crystal & space group & case & expt. & theory & remark & result \\
\hline
pristine tetragonal SrTiO$_{3}$(001) with TiO$_{2}$ termination & - & etch step *Ti + *OH + HBr(g) → *Ti-Br + H2O(g) (HBr turning OH into H2O, with its Br going to Ti; once the site has reacted with 1 HBr), A = 1.21 nm² per surface cell & - & r2SCAN+rVV10 & not checked against measurements; the reference surface relaxed to a lower form & reaction energy from the separated reactants to the separated products -0.23 eV; reaction energy before product desorption, relative to the separated reactants -1.04 eV; ΔE$_{des}$ of the gaseous product 0.81 eV \\
hydroxylated ($\bar{1}$11) surface of monoclinic ZrO$_{2}$, with 4.5 bridging OH groups per nm² & - & reaction MoCl5 → MoCl4* + Cl* at a full inhibitor layer of butylphosphonic acid (bound by BuPO3H2 + OH* → PC4H10O3* + H2O; 4.5 per nm²), 1.33 nm² supercell, gas pressure 10 Pa & - & transition-state theory on r2SCAN+rVV10 & not checked against measurements; from a constrained structure, not a true saddle; the reference layer relaxed to a lower form; with estimated vibrations & log10(A / s⁻¹) for the reaction from the adsorbed state at 400 °C 12.4 \\
HfO$_{2}$ & Pca2$_{1}$ & Ti on the Hf site (TiHf), M$_{tot}$ = 0 μ_B at q = 0, M$_{tot}$ = 1 μ_B at q = -1 & - & HISS & such values missed their lab check & ΔE$_{rel}$ at q = 0, initial geometry q = -1 1.17 eV; dimensionless Huang–Rhys coupling constant S for the defect relaxing in charge state 0 from its charge -1 geometry 22; ħω_eff, charge state q = 0, along the 0/-1 configuration coordinate 47 meV; ΔE$_{rel}$ at q = -1, initial geometry q = 0 1.24 eV; dimensionless Huang–Rhys coupling constant S for the defect relaxing in charge state -1 from its charge 0 geometry 25; ħω_eff, charge state q = -1, along the 0/-1 configuration coordinate 44 meV \\
Ir & Fm-3m & cleavage through a sheet of interstitial H in the (111) plane, 3.91 H per nm² or 1 per 4 primitive cells of the plane, neutral cell, cut between atomic planes 2.22 Å apart & - & r2SCAN meta-GGA & not checked against measurements & change in rigid work of separation per H atom relative to the pure crystal -1.40 eV; σ$_{max}$ of the rigid traction–separation curve 36.3 GPa; change in peak cohesive stress (σ$_{max}$ − σ$_{max}$,pure)/σ$_{max}$,pure -14.5 % \\
amorphous InGaZnO4 (cooled at 270 K/ps) & - & In atom (bonded to 6 O; to 5 O without the defect; 2.71 Å from the defect) at interstitial H (charge -1; as a hydroxyl; nearest metals Zn at 2.6 Å, In at 2.6 Å, In at 2.7 Å, Ga at 3.0 Å and In at 3.4 Å) & - & r2SCAN meta-GGA & not checked against measurements; a learned potential made the glass; metals trap two of the electrons, and in HSE06 such forms are almost never as stable as charge +1; without the cell's charged background, about 0.2 eV higher per unit of positive charge; with the core hole its sign may differ & initial-state ΔBE(In 1s) vs. the In mean in the defect-free film 0.12 eV; initial-state contribution to the In 1s binding energy shift, referenced to the same atom with no defect present -0.17 eV \\
the aqueous cleavage of the Mo-O bond of MoO2(OH)-OMoO2OH (a cluster model of MoO3) by two HF & - & 3 further explicit waters, etchant at 1 mol/L, its parts already together, an alternative to the lowest path found, a path on which the metal first binds the new group & - & ωB97M-V/C-PCM//B3LYP-D4 & this method missed its lab check; the metal has fewer neighbors than in many solids, so may react far more easily than its film; the metal may hold too few waters; ωB97M-V's barriers on metals are below measured ones; forms with a further bridge, which can be much lower, were left out & overall free-energy barrier ΔG‡ (25 °C, largest climb from the reactants or any earlier minimum) 43.9 kJ mol⁻¹ \\
a-InGaZnO (In:Ga:Zn = 5:1:3) & - & O atom (neighbours Ga at 1.87 Å (which has 3 O), In at 2.14 Å (6 O), In at 2.32 Å (5 O); 3.74 Å from the defect) at an O vacancy holding one H (charge -1; as H on metal; the missing O was bonded to 1 Ga and 2 Zn; nearest metals Zn at 2.0 Å, Zn at 2.0 Å, Ga at 2.1 Å, In at 2.6 Å and Ga at 3.3 Å) & - & LAK on r2SCAN geometries & such values missed their lab check; a learned potential made the glass; metals trap two of the electrons, and in HSE06 such forms are almost never as stable as charge +1 & ¹⁷O QCC (C_Q) 2.39 MHz; quadrupolar asymmetry 0.75 \\
Ge at the Σ17 (530)[001] symmetric tilt boundary in bcc Mo & - & areal solute density 1/0.87 nm⁻² & - & r2SCAN meta-GGA & not checked against measurements & E(solute at its as-cleaved free-surface site) − E(solute on a substitutional site in bulk Mo) -2.13 eV \\
NH$_{2}$NH adsorbed on Ru(0001) with an O precoverage of 11.8 nm⁻² & - & lateral cell area: 1.02 nm² & - & rev-vdW-DF2 & this method missed its lab check on clean surfaces & formation energy (reference species: NH$_{3}$(g), H$_{2}$(g)) 0.69 eV; change in E$_{ads}$ with respect to the pristine surface (positive = less strongly bound) 0.64 eV \\
tetragonal (P42/nmc) ZrO2 with Sc on 6.25% of the cation sites, compensating vacancies on 1.56% of the O sites and uncompensated vacancies on 1.56% of the O sites & - & stress-free, one quasi-random Zr30Sc2O62 cell & - & r2SCAN meta-GGA & the same calculation in r2SCAN+rVV10 missed its lab check & mean static relative permittivity at constant strain 48.6; minimum principal static dielectric constant (clamped, constant strain) 19.9; intermediate principal low-frequency dielectric constant at constant strain, ionic plus electronic 59.6; maximum principal static dielectric constant, strain-clamped 66.2 \\
adsorbed CO$_{2}$ on Co(0001) & - & - & - & rev-vdW-DF2 & this method missed its lab check on binding energies & harmonic Gibbs free energy of adsorption at 10 Pa and 200 °C 0.79 eV; harmonic Gibbs free energy of adsorption at 10 Pa and 300 °C 0.97 eV; harmonic Gibbs free energy of adsorption at 10 Pa and 400 °C 1.16 eV \\
beta-Si$_{3}$N$_{4}$ & P6$_{3}$/m & Fe at an interstitial site (Fe$_{i}$), M$_{tot}$ = 2 μ_B at q = 0, M$_{tot}$ = 3 μ_B at q = -1, metastable state at q = 0 & - & HSE06 hybrid DFT & a lower electronic state was found & (0/1-) CTL above the VBM 2.77 eV; (0/1-) CTL below the CBM 3.00 eV \\
V_O near the a-Al$_{2}$O$_{3}$/a-InGa$_{3}$Zn$_{2}$O$_{8}$ interface & - & 1.7 Å into the amorphous InGa3Zn2O8 from interface 2, total charge +1, reaction: H in the O vacancy → the vacancy + H on a nearby anion & - & r2SCAN meta-GGA & one path at one site in one model; an end point may not be fully relaxed; the path dips below its end; only H's modes are counted; not checked against measurements & forward-barrier shift from zero-point motion with hydrogen -0.062 eV; forward-barrier shift from zero-point motion with deuterium -0.044 eV; zero-point vibrational energy correction to the reverse activation barrier, ordinary hydrogen (¹H) -0.171 eV; zero-point vibrational energy correction to the reverse activation barrier, deuterium isotope -0.121 eV; ZPE(final state) − ZPE(initial state), H isotope 0.109 eV; zero-point energy correction to the reaction energy, with deuterium 0.077 eV \\
wz-Al$_{0.75}$Sc$_{0.25}$N with a cation-site Ga concentration of 50% & - & relaxed lattice parameters and positions (zero stress), one Ga$_{24}$Sc$_{12}$Al$_{12}$N$_{48}$ SQS, no configurational averaging & - & DFT (PBEsol) & - & a 3.251 Å; lattice parameter c 5.142 Å \\
adsorbed CH$_{3}$C(CH$_{2}$)(CH$_{3}$)N on W(110) & - & - & - & optB88-vdW//rev-vdW-DF2 & the same calculation in rev-vdW-DF2 missed its lab check & energy of formation from CH$_{4}$(g), NH$_{3}$(g) and H$_{2}$(g) 0.99 eV \\
the aqueous cleavage of the B-O bond of B(OH)2-OPO(OH)2 (a cluster model of borophosphosilicate glass) by OH⁻ & - & 3 further explicit waters, etchant at 1 mol/L, associative path & - & ωB97M-V/SMD//B3LYP-D4 & this method missed its lab check; in ωB97M-V/SMD it lies below a neighboring minimum, so is no barrier from that side & free energy of the hydrogen-transfer transition state TS2 with respect to the isolated reactants at 25 °C -73.3 kJ mol⁻¹ \\
CH$_{2}$CHCH$_{2}$* -> CH$_{2}$CCH$_{2}$* + H* on RhSi(011) with the MnP structure, Si-terminated, in the b < a < c setting & - & - & - & RPBE//rev-vdW-DF2 & not checked against measurements & ΔE$_{r}$ (each adsorbed species calculated separately) 0.63 eV \\
H$_{2}$S on an otherwise clean Cu(111) surface & - & molecular adsorption, coverage 1.14 nm⁻² & - & vdW-DF2 & - & shortest S(adsorbate)-Cu(surface) bond length 2.75 Å \\
gas-phase dissociation Mo(MeCp)(CO)⁺ → Mo(MeCp)⁺ + CO & - & - & - & ωB97M-V//ωB97X-D3(BJ) & not checked against measurements; far from the other functionals & energy change on dissociation at 0 K 1.47 eV \\
L21 YAu$_{2}$In & - & - & a = 6.893 Å & DFT (PBEsol) & - & lattice constant a 6.886 Å \\
gaseous CrOCl & - & name: chlorooxochromium & - & PBE0-D3(BJ)//ωB97X-D3(BJ) & not checked against measurements & vertical IP 9.47 eV; electron affinity (vertical) 1.70 eV; adiabatic electron affinity EA_ad 1.93 eV; negative-ion vertical detachment energy 2.16 eV \\
wurtzite Al0.83Sc0.17N with compensating vacancies on 2.08% of the cation sites and compensating vacancies on 2.08% of the N sites & - & stress-free, one quasi-random Al39Sc8N47 cell & - & r2SCAN+rVV10 & - & Bader charge of Al (average) 2.49 e; Bader charge of Sc (average) 1.89 e; Bader charge of N (average) -2.39 e \\
fluorite-structured CoSi$_{2}$(110) with one fluorine adatom in each surface cell & - & simulation cell covering 120 Å² of surface & - & r2SCAN + Boltzmann transport & this method missed its lab check on pure metals; the bare face reconstructs in this cell & diffusivity of surface scattering, 1 - p (0 if perfectly specular) 0.592; surface-scattering contribution to the resistivity–thickness product per surface, thick-film limit, averaged over current directions 10.26 μΩ cm nm; resistivity increase due to surface scattering times film thickness, per surface, for thick films carrying current along [1$\bar{1}$0] 9.12 μΩ cm nm; resistivity increase due to surface scattering times film thickness, per surface, for thick films carrying current along [001] 11.47 μΩ cm nm; diffuse electron scattering cross section per defect 35.0 Å²; added resistivity × thickness versus the clean surface, scaled to one defect per nm² 6.08 μΩ cm nm \\
gaseous BiOF & - & name: fluorooxobismuth & - & ωB97X-D3(BJ) & - & vibrational wavenumber in the harmonic approximation (mode 1 out of 3, lowest first) 220 cm⁻¹; vibrational wavenumber in the harmonic approximation (mode 2 out of 3, lowest first) 559 cm⁻¹; vibrational wavenumber in the harmonic approximation (mode 3 out of 3, lowest first) 860 cm⁻¹ \\
GaN & - & Si on the Ga site (SiGa), q = +1, defect density 1×10²⁰ cm⁻³, without phonon-carrier scattering, orientational average & - & r2SCAN + T-matrix and Boltzmann transport & this method missed its lab check on dopants that give free carriers & lattice thermal conductivity at 300 K with defect scattering from the mass difference only 177 W m⁻¹ K⁻¹ \\
a-InGaZnO (In:Ga:Zn = 10:1:1) & - & O atom (bonded to 4 In; 3.97 Å from the defect) at interstitial H (charge -1; as a hydroxyl; nearest metals In at 2.4 Å, In at 2.5 Å, In at 2.5 Å, In at 2.6 Å and In at 3.1 Å) & - & LAK on r2SCAN geometries & such values missed their lab check; a learned potential made the glass; it may ionize in a larger cell; metals trap two of the electrons, and in HSE06 such forms are almost never as stable as charge +1; includes a lasting rearrangement of the glass & ¹⁷O QCC (C_Q) 3.37 MHz \\
SiBrCl3 adsorbed on Si-terminated Mo3Si(110) & - & - & - & RPBE//rev-vdW-DF2 & the same calculation in rev-vdW-DF2 missed its lab check; an adsorbed state has a lower form, perhaps behind a barrier & ΔE$_{ads}$ (negative for stable adsorption) 0.34 eV; formation energy referenced to gas-phase HCl, SiH$_{4}$, HBr and H$_{2}$ -2.37 eV \\
Al(C2H5)3Cl adsorbed on Al/Rh-terminated RhAl(110) & - & - & - & r2SCAN+rVV10//rev-vdW-DF2 & the same calculation in rev-vdW-DF2 missed its lab check & ΔE$_{form}$ (ref. Al(s), CH$_{4}$(g), HCl(g), H$_{2}$(g)) 2.19 eV \\
interstitial H near the interface of Al2O3 on As-terminated In0.5Ga0.5As(001) & - & 9.2 Å into the In0.5Ga0.5As from interface 1, the upper As-terminated (001) face of In0.5Ga0.5As against Al2O3, bonded to 1 As + 1 In at charge +1, bonded to 1 Ga at charge -1 & - & HSE06 hybrid DFT & one site in one model; one charge is only metastable; this method missed its lab check; includes rebonding & vertical charge transition level above the In$_{0.5}$Ga$_{0.5}$As VBM (charge 0 → +1) 0.76 eV; lattice relaxation energy following the vertical 0 → +1 transition 0.37 eV; configuration-coordinate difference ΔQ between the +1 and 0 charge states 9.7 amu^½ Å \\
scission of surface-bound Ti(NH$_{2}$)I into surface-bound TiI and NH$_{2}$ on the N/Ti termination of TiN(100) & - & - & - & harmonic transition-state theory on RPBE//rev-vdW-DF2 & - & base-10 logarithm of the forward reaction rate constant in s⁻¹ at 200 °C -7.5; base-10 logarithm of the forward reaction rate constant in s⁻¹ at 300 °C -3.9; base-10 logarithm of the forward reaction rate constant in s⁻¹ at 400 °C -1.5; log10 of the site-normalized backward rate constant in s⁻¹ at unit coverages, 300 °C 9.7 \\
reaction of F⁻(aq) with the silicon nitride model cage Si$_{4}$(NH)$_{6}$ that breaks the Si–N bond of Si(NH$_{2}$)-NH at one corner (remaining corners terminated with H) & - & associative pathway, 3 additional explicit waters, etchant concentration 1 mol/L & - & r2SCAN-D4/SMD//B3LYP-D4 & this method missed its lab check & relative Gibbs energy of the post-reaction complex (25 °C, separated reactants as zero) -34.6 kJ mol⁻¹ \\
loss of Cl⁻ from InCl$_{2}$(NSi$_{2}$H$_{6}$) on gas-phase electron attachment to leave neutral InCl(NSi$_{2}$H$_{6}$) & - & - & - & B2GP-PLYP-D3(BJ)//ωB97X-D3(BJ) & not checked against measurements & thermochemical reaction threshold ΔE(0 K) 0.23 eV \\